DFT results

AgScC2 in P4/nmm was studied in LDA, where its volume equals 12 Å³/atom.

VSe2 in P-3m1 (at the lattice parameters of SnSe2) was studied in r²SCAN+rVV10 (remark: doubtful), where its mean Fermi velocity equals 1.736 10⁵ m/s.

TiWAl6 in P4/mmm (-1.6% biaxial strain in the (001) plane) was studied in PBE, where its lowest optical phonon at the zone centre (negative if imaginary) equals 131.7 cm⁻¹.

Zn3HgS4 in Pm (under 6 GPa pressure) was studied in PBEsol, where its lattice constant a equals 6.243 Å, its lattice constant b equals 3.753 Å, its lattice constant c equals 6.572 Å, its density equals 5.662 g/cm³, its mean distance to the nearest neighbour equals 2.290 Å and its shortest distance from Zn to its first shell of neighbours equals 2.245 Å.

Within PET-OMat-S (machine-learned potential), Al2LuLaO6 in I-42m (+2.4% equibiaxial strain in (100), other strain components zero) is found to have an energy relative to the unstrained cell of 17.41 meV/atom and a mean in-plane stress, positive in tension of 10.36 GPa.

NiPtIr2Si4 in Pm was studied in SevenNet-0 (machine-learned potential) (remark: without LO-TO splitting), where its top optical phonon equals 367 cm-1.

Au5Pt3 in P4mm was studied in EAM (force field), where its bulk modulus equals 181 GPa.

AlB2-type ScB2 in P6/mmm (-0.5% uniaxial strain along [1-100]) was studied in PBEsol, where its lattice constant a equals 3.114 Å, its lattice constant c equals 3.482 Å, its density equals 3.770 g/cm³, its mean distance to the nearest neighbour equals 2.031 Å, its shortest distance from B to its first shell of neighbours equals 1.795 Å and its longest distance from B to its first shell of neighbours equals 1.803 Å. As measured, unstrained ScB2 (AlB2 type, P6/mmm) has a = 3.146, c = 3.517 Å. As measured, unstrained ScB2 (P6/mmm) has a density of 3.667 g/cm³ (X-ray density).

Within r²SCAN, YLaCl6 in P-6 (+1% biaxial strain in the (0001) plane) is found to have an energy relative to the unstrained cell of 0.332 meV/atom and a mean in-plane stress, positive in tension of 0.329 GPa.

SnSi3Ge4 in Cm was studied in r²SCAN, where its calculated smallest direct gap equals 0.349 eV.

Within WC, marcasite-type FeSe2 (biaxially strained by +1% in the (010) plane) is found to have a volume of 17 Å³/atom. Experimentally, unstrained FeSe2 (Pnnm) has a volume of 16.51 Å³/atom (148 K, diffraction).

Within SevenNet-l3i5+D3(BJ) (machine-learned potential), ScTlZnO4 in R3m (remark: without LO-TO splitting) is found to have a top optical phonon of 582 cm-1.

MgGeN2 in P3m1 was studied in GW (G₀W₀@PBE), where its calculated band gap equals 0.7 eV. In the lab, MgGeN2 (Pna21) shows a band gap of 4.28 eV (film, optical transmittance).

Fe3CoSb8O16 in C222 was studied in r²SCAN, where its net moment equals 0.0 μB/atom.

Within HSE06@PBE, ZnCdS2 in P-4m2 (biaxially strained by -0.5% in the (110) plane) is found to have a calculated band gap of 2.3 eV.

Within rigid-ion Morse (force field), Mg2SiO4 in P-3m1 (biaxially strained by -1.5% in the (10-10) plane) is found to have a lowest optical phonon at the zone centre (negative if imaginary) of 115.1 cm⁻¹.

Within AM05, Cd2SrS3 in Cmmm is found to have a calculated band gap of 0.0 eV.

Within PBEsol, TiP-type ZrAs in P63/mmc is found to have a density of states within about 0.2 eV of the Fermi level of 0.302 states/eV per atom, a shear modulus (Hill average) of 70.25 GPa, a Young's modulus (Hill average) of 178.5 GPa, an elastic constant C11 of 185.3 GPa, an elastic constant C12 of 91.34 GPa and an elastic constant C13 of 100.9 GPa.

Within MEAM (force field), FeCo in Cmmm (under uniaxial strain of +2.25% in the [001] direction, other dimensions fixed) is found to have an energy relative to the unstrained cell of 6.871 meV/atom and a uniaxial stress, positive in tension of 8.332 GPa.

A sheet of In3GaSe4 (+2.4% uniaxial strain in its plane, at right angles to a shortest lattice vector) was studied in PBE (remark: doubtful), where its ionization energy equals 5.9 eV.

Within rSCAN, HfZrAs4 in Pmn21 is found to have a density of states within about 0.4 eV of the Fermi level of 0.148 states/eV per atom.

TaSi3C4 in Pm was studied in r²SCAN, where its density of states within about 0.2 eV of the Fermi level equals 0.200 states/eV per atom.

SnSi11 in P-4m2 was studied in PBEsol, where its lowest optical phonon at the zone centre (negative if imaginary) equals 63.57 cm⁻¹.

WS3 in P4/ncc was studied in HSE06@PBE, where its calculated band gap equals 1.5 eV.